Computed values

r2SCAN predicts that Al-doped 4H-SiC (10^19.3 cm⁻³) grown at 1900 °C with an anion share of 1 (remark: in holes, at the solubility limit) has a base-10 logarithm of the doping limit per cm³ of 20.37.

r2SCAN+rVV10 gives NaCaYCl6 in R3 a theoretical electronic band gap of 5.69 eV.

r2SCAN+rVV10 gives intermetallic AuPbSn in P6_3mc a formation energy of -0.05 eV/atom.

DFT-r2SCAN gives Ti2Sb (titanium antimonide) in I4/mmm a volume of 18.9 A^3/atom.

r2SCAN+rVV10 predicts that a (0001)-oriented surface of intermetallic RbBaSrPt in P3m1 has a surface energy of 0.22 J/m².

DFT-r2SCAN gives intermetallic UCo in Pm-3m a maximum magnetic moment on an individual atom of 2.24 μB, a magnetisation μ0M of 0.50 T and an abs(P(EF)) of 52 %.

r2SCAN with core polarisation gives a complex of NV⁻ and a side-position Si impurity (10% ²⁹Si) in diamond (0.56% ¹³C) at an applied strain of (+1, +1, 0)% an a_iso(¹³C) at C1 of 138 MHz.

r2SCAN+rVV10 predicts that CrUO5(SO4) in P2_1/c has a magnetic moment of 0.00 μ_B/atom.

HSE06+D3 predicts that NbBrCl in P-1 has a theoretical electronic band gap of 0.89 eV.

DFT-PBE gives the (001) surface of LiHfGe in P4/nmm a surface energy of 1.04 J/m².

DFT-r2SCAN gives Gd2ScO4Cl in I4mm a volume of 16.7 A^3/atom.

DFT-PBE predicts that a (10-10)-oriented surface of Lu (lutecium) in P6_3/mmc has a work function φ of 3.45 eV. As measured, Lu (P63/mmc) has a work function of 3.3 eV (experimental value quoted from Michaelson's 1977 compilation).